First-principles data

Y<sub>2</sub>MnZrS<sub>6</sub> [R3, rhombohedral], spins parallel by DFT (PBEsol) -> cell parameter a 6.585 angstrom, cell parameter along the c axis 17.55 angstrom, volumetric mass density 3.904 g/cc, average nearest-neighbour interatomic distance 2.530 angstrom
Mo3S5Se [R3] by r²SCAN+rVV10 -> cell parameter a 5.716 angstrom, cell parameter along the c axis 18.18 angstrom, volumetric mass density 5.104 g/cc, average nearest-neighbour interatomic distance 2.357 angstrom
Sr<sub>2</sub>LuFeO<sub>6</sub> [Fm-3m, cubic] by DFT (r2SCAN) (remark: not the ground state) -> cell parameter a 7.976 angstrom, volumetric mass density 6.572 g/cc, average nearest-neighbour interatomic distance 2.074 angstrom, minimum first-shell distance around Lu 2.138 angstrom, distance from Lu to its farthest first-shell neighbor 2.138 angstrom
plutonium trifluoride [P6<sub>3</sub>/mmc, hexagonal], +0.8% uniaxial strain along [11-20] by DFT (PBEsol) -> cell parameter a 4.065 angstrom, cell parameter along the c axis 7.105 angstrom, volumetric mass density 9.774 g/cc, average nearest-neighbour interatomic distance 2.340 angstrom, minimum first-shell distance around F 2.337 angstrom, distance from F to its farthest first-shell neighbor 2.663 angstrom; vs experiment: unstrained PuF3 (P63/mmc): a = 4.095, c = 7.255 Å, density 9.488 g/cm³
URuGa5 [P4/mmm], +1.6% uniaxial strain along [001] by DFT (PBEsol) -> cell parameter a 4.264 angstrom, cell parameter along the c axis 6.779 angstrom, volumetric mass density 9.267 g/cc, average nearest-neighbour interatomic distance 2.645 angstrom, minimum first-shell distance around U 2.951 angstrom, distance from U to its farthest first-shell neighbor 3.390 angstrom; vs experiment: unstrained URuGa5 (HoGa5Co type, P4/mmm): c = 6.8 Å
ordered Sc<sub>0.125</sub>Al<sub>0.75</sub>Ga<sub>0.125</sub>N [P3m1, trigonal] by DFT (r2SCAN) -> cell parameter a 3.157 angstrom, cell parameter along the c axis 20.39 angstrom, volumetric mass density 3.666 g/cc, average nearest-neighbour interatomic distance 1.906 angstrom, minimum first-shell distance around Sc 2.000 angstrom, distance from Sc to its farthest first-shell neighbor 2.158 angstrom
ordered BaMg<sub>0.5</sub>Zn<sub>0.5</sub>As<sub>2</sub> [I-4m2, tetragonal] by DFT (r2SCAN) -> cell parameter a 4.168 angstrom, cell parameter along the c axis 23.80 angstrom, volumetric mass density 5.333 g/cc, average nearest-neighbour interatomic distance 2.878 angstrom
LaPtAu<sub>2</sub> [C2/c, monoclinic] by DFT (r2SCAN) -> cell parameter a 5.343 angstrom, cell length b 13.76 angstrom, cell parameter along the c axis 5.351 angstrom, volumetric mass density 13.95 g/cc, average nearest-neighbour interatomic distance 2.821 angstrom, ∠(a, c) of the conventional cell 118.3 degrees
Sc2Ti6N [Fm-3m] by DFT (r2SCAN) -> cell parameter a 8.467 angstrom, volumetric mass density 4.279 g/cc, average nearest-neighbour interatomic distance 2.339 angstrom, minimum first-shell distance around Ti 2.152 angstrom, distance from Ti to its farthest first-shell neighbor 2.152 angstrom
KAlTe<sub>2</sub> [P4<sub>2</sub>/m, tetragonal], -3% biaxial strain in the (001) plane by hybrid DFT (HSE06) -> cell parameter a 7.674 angstrom, cell parameter along the c axis 6.405 angstrom, volumetric mass density 2.829 g/cc, average nearest-neighbour interatomic distance 2.832 angstrom, minimum first-shell distance around K 3.468 angstrom, distance from K to its farthest first-shell neighbor 4.158 angstrom
Rh<sub>2</sub>Co [C2/m, monoclinic] by DFT (PBEsol) -> cell parameter a 9.576 angstrom, cell length b 2.652 angstrom, cell parameter along the c axis 6.188 angstrom, volumetric mass density 11.56 g/cc, average nearest-neighbour interatomic distance 2.554 angstrom, ∠(a, c) of the conventional cell 104.5 degrees
TaNiTe<sub>5</sub> [Cmcm, orthorhombic] by r²SCAN+rVV10 -> cell parameter a 3.684 angstrom, cell length b 13.45 angstrom, cell parameter along the c axis 15.09 angstrom, volumetric mass density 7.798 g/cc, average nearest-neighbour interatomic distance 2.637 angstrom; vs experiment: a = 3.667, b = 13.172, c = 15.142 Å (X-ray diffraction, on the paper's own axes)
TiRuNi2Si5 [P3m1] by DFT (r2SCAN) -> cell parameter a 3.824 angstrom, cell parameter along the c axis 9.981 angstrom, volumetric mass density 5.343 g/cc, average nearest-neighbour interatomic distance 2.349 angstrom
tungsten dioxide [I4<sub>1</sub>/a, tetragonal] by DFT (r2SCAN) (remark: doubtful: two programs disagree under PBEsol) -> cell parameter a 13.88 angstrom
FeTeCl<sub>7</sub> [P1, triclinic], at 2 GPa by r²SCAN+D3(BJ) -> cell parameter a 6.192 angstrom, cell length b 7.996 angstrom, cell parameter along the c axis 9.434 angstrom, volumetric mass density 3.173 g/cc, average nearest-neighbour interatomic distance 2.239 angstrom, minimum first-shell distance around Cl 2.126 angstrom; vs experiment: FeTeCl7 (P1): a = 6.539, b = 8.388, c = 9.966 Å (X-ray diffraction, on the paper's own axes)
Zr<sub>2</sub>CoSi<sub>2</sub> [C2/m, monoclinic], -0.75% uniaxial strain along [001] by DFT (r2SCAN) -> cell parameter a 9.903 angstrom, cell length b 3.880 angstrom, cell parameter along the c axis 9.368 angstrom, volumetric mass density 6.243 g/cc, average nearest-neighbour interatomic distance 2.461 angstrom, minimum first-shell distance around Co 2.259 angstrom